Within HSE06+D3, MnSc2CrN4 (C2) is found to have a V/N of 9.9 Å3/atom. Within r2SCAN, rhombohedral Cu3BSe3 (R3c) is found to have a V/N of 19.1 Å3/atom. orthorhombic VMn2SiB4 (Pmmm) was studied in PBE, where its V/N equals 8.4 Å3/atom. Within r2SCAN, tetragonal cesium thallium chloride (Cs2TlCl5) (P4/mmm) is found to have a V/N of 37.1 Å3/atom. Measurements on Cs2TlCl5 (Pnma) find a volume of 32.49 Å³/atom (diffraction). monoclinic calcium lutetium fluoride (Ca2LuF7) (C2/c) was studied in r2SCAN, where its V/N equals 12.4 Å3/atom. orthorhombic Ba2BiO2(AsO4) (Amm2) was studied in HSE06, where its V/N equals 17.6 Å3/atom. tetragonal lanthanum rhodium silicide (LaRhSi) (P4/nmm) was studied in r2SCAN+rVV10, where its V/N equals 21.0 Å3/atom. rhombohedral GdIBr (R3m) was studied in r2SCAN+rVV10, where its V/N equals 33.1 Å3/atom. Within r2SCAN+U, trigonal sodium manganese chromium fluoride (NaMnCrF6) (P321) is found to have a V/N of 12.5 Å3/atom. Experimentally, NaMnCrF6 (P321) has a volume of 12.98 Å³/atom (diffraction). Within r2SCAN+rVV10, TmAgTe2 (I41/amd) is found to have a V/N of 28.3 Å3/atom. Within HSEsol, tetragonal K2BaSiS4 (I-42m) is found to have a V/N of 26.1 Å3/atom. BiCoF6 (P-1) was studied in r2SCAN+U, where its V/N equals 14.7 Å3/atom. tetragonal copper chromium selenide (Cu2CrSe4) (P-42m) was studied in r2SCAN+rVV10, where its V/N equals 22.3 Å3/atom. Within HSEsol, orthorhombic BaSbCl (Pnma) is found to have a V/N of 30.5 Å3/atom. hexagonal barium aluminum silicide (Ba2AlSi3) (P6/mmm) was studied in r2SCAN, where its V/N equals 26.3 Å3/atom. Within r2SCAN, orthorhombic manganese nickel germanide (Mn2NiGe2) (Pmma) is found to have a V/N of 14.3 Å3/atom. Within r2SCAN, orthorhombic magnesium nickel silicide (MgNiSi2) (C222_1) is found to have a V/N of 14.5 Å3/atom. tetragonal Y2Au2Sn intermetallic (P4_2/mnm) was studied in r2SCAN, where its V/N equals 23.4 Å3/atom. matlockite-type SrClF (P4/nmm) was studied in PBE0, where its V/N equals 20.0 Å3/atom. Experimentally, SrClF (P4/nmm) has a volume of 19.74 Å³/atom (diffraction). Within r2SCAN, tetragonal sodium barium nitride (NaBaN) (P4/nmm) is found to have a V/N of 19.1 Å3/atom. tetragonal BiPO4 (I4_1/a) was studied in PBE, where its V/N equals 12.2 Å3/atom. When BiPO4 (P21/m) is measured, the volume is 13.44 Å³/atom (diffraction). Within r2SCAN, cubic cesium cobalt fluoride (Cs3CoF6) (Fm-3m) is found to have a V/N of 19.9 Å3/atom. Within PBE, Ni4Be2Al3 (I4/mmm) is found to have a V/N of 11.0 Å3/atom. Within r2SCAN, cubic cesium magnesium antimonide (CsMgSb) (P2_13) is found to have a V/N of 40.0 Å3/atom. triclinic NaMnAsPO7 (P1) was studied in r2SCAN, where its V/N equals 11.6 Å3/atom. Within r2SCAN, rhombohedral barium copper fluoride (BaCuF4) (R-3) is found to have a V/N of 16.0 Å3/atom. Experiment gives BaCuF4 (Cmc21) a volume of 14.46 Å³/atom (diffraction). tetragonal lithium lutetium chromium oxide (LiLuCr2O8) (I-4) was studied in r2SCAN, where its V/N equals 11.2 Å3/atom. orthorhombic barium magnesium oxide (Ba4MgO5) (Cmc2_1) was studied in r2SCAN, where its V/N equals 20.1 Å3/atom. rhombohedral calcium nitride (Ca6N) (R-3) was studied in r2SCAN+rVV10, where its V/N equals 33.8 Å3/atom. tetragonal rubidium niobium nitride (RbNbN2) (P4_12_12) was studied in PBE, where its V/N equals 20.4 Å3/atom. Within PBE, Mn2Hf3O8 (C2/m) is found to have a V/N of 13.8 Å3/atom. orthorhombic FeOF (Pmn2_1) was studied in r2SCAN+U+rVV10, where its V/N equals 10.9 Å3/atom.